First-principles data

Formula & Symmetry & System & Functional & Remark & Result & experiment \\
\hline
galena (lead sulfide) & #225 & (001) face, 6.0 Å thick film & r2SCAN meta-GGA & - & ionization energy 4.66 eV & PbS (Fm-3m): ionisation energy 5 eV (photoemission threshold) \\
Ge4SnSiN8 & I-4 & - & DFT (PBE) & doubtful & enthalpy of formation 0.00 eV per atom & - \\
ordered AgBr$_{0.25}$Cl$_{0.75}$ & #221 & - & r2SCAN meta-GGA & - & total (electronic + ionic) dielectric constant 12.0 & - \\
SnGeSTe (11-20) surface & #160 & 8.2 Å thick film & PET-OMAD-S (machine-learned potential) & - & surface energy per unit area 0.27 J m⁻² & - \\
Cd$_5$ZnSe$_3$Te$_3$ & #8 & - & r2SCAN meta-GGA & - & lattice parameter a 16.49 Å; lattice constant b 4.432 Å; c 10.53 Å & - \\
HfO2 & Pca21 & - & r²SCAN+D3(BJ)-ATM & - & mean atomic volume 11.1 Å^3/atom & HfO2 (P21/c): volume 11.53 Å³/atom (diffraction) \\
Mg2CdSnZn4O8 & P1 & - & PBE+D3 & doubtful & effective mass of electrons 0.76 mₑ & - \\
RuNiGe2 & P21 & (001) surface, 14.2 Å film & DFT (PBEsol) & - & DOS within ~0.2 eV of E$_F$ 0.534 states/eV per atom & - \\
La$_2$Sn (10-10) surface & #194 & 19.7 Å thick film & DFT (PBE) & - & mean nearest-neighbour (NN) spacing 3.185 Å; extent of the slab's atomic coordinates along the surface normal 17.82 Å; smallest interatomic separation 3.104 Å & - \\
D019 Ti3In & P63/mmc & - & PET-OMAD-S (machine-learned potential) & - & mean atomic volume 17.5 Å^3/atom & - \\
rock-salt HfC & Fm-3m & (110) surface, 11.5 Å film & DFT (PBE) & - & surface energy per unit area 3.60 J m⁻² & HfC (phase not stated): mean surface energy 2.13 J/m² (1723 K, multiphase equilibrium) \\
TaVN$_2$ (11-20) surface & #187 & 8.6 Å thick film & DFT (PBEsol) & doubtful: it includes the strain energy of another functional's geometry & surface energy per unit area 3.43 J m⁻² & - \\
SnPbC2Si12 & R3m & - & GFN1-xTB (tight binding) & - & maximum zone-centre phonon frequency ω$_{max}$ of the modelled cell 495.3 cm^-1; energy of mixing ΔE$_{mix}$ (reference states: SnCSi$_6$ and PbCSi$_6$, both in space group R3m) -0.475 meV per atom & - \\
AlTaN$_2$O & #9 & - & DFT (PBE) & - & enthalpy of formation -1.60 eV per atom & - \\
brookite titanium dioxide (010) surface & #61 & 13.9 Å thick film & DFT (PBEsol) & doubtful: it includes the strain energy of another functional's geometry & surface energy per unit area 0.95 J m⁻² & TiO2 (brookite, Pbca): mean surface energy 1 J/m² (calorimetry) \\
HfZrO4 & Pc & neutral Zr-on-Hf antisite, 24-atom cell, from the pure elements & r2SCAN meta-GGA & doubtful: it includes the strain energy of another functional's geometry & defect formation enthalpy ΔH$_f$ 0.38 eV & - \\
ferroelectric lithium tantalate & - & - & DFT (PBEsol) & - & mean atomic volume 10.5 Å^3/atom & volume 10.56 Å³/atom (diffraction) \\
Bi$_3$SbSe$_3$Te$_3$ & #8 & - & PET-MAD-S 1.6+D3(BJ) (machine-learned potential) & - & mean atomic volume 31.3 Å^3/atom & - \\
CrFe2 & P-3m1 & - & DFT (PBEsol) & - & mean atomic volume 10.9 Å^3/atom & - \\
Ta$_3$AlC$_2$ MAX phase & - & - & r2SCAN meta-GGA & - & DOS within ~0.4 eV of E$_F$ 0.173 states/eV per atom & - \\
In4TeSeS2 & Pm & sheet, 1 layer & DFT-LDA & doubtful & EA 4.37 eV & - \\
LiBaP & #157 & Ge substitutional on P (GeP) (next to 3 Ba and 6 Li), site fraction 1/9 & DFT-LDA & doubtful: it includes the strain energy of another functional's geometry & ΔE$_{sub}$ 1.82 eV & - \\
Ag2In2SeS3 & C2 & - & DFT (PBE) & - & average distance d$_{avg}$ from Se to the 4 nearest atoms 2.658 Å; average distance d$_{avg}$ from S to the 4 nearest atoms 2.542 Å & - \\
laitakarite (Bi4Se3) & R-3m & S substituting for Se (3-fold site), 1 in 12 & PBE+D3(BJ) & - & ΔE$_{sub}$ -0.04 eV & - \\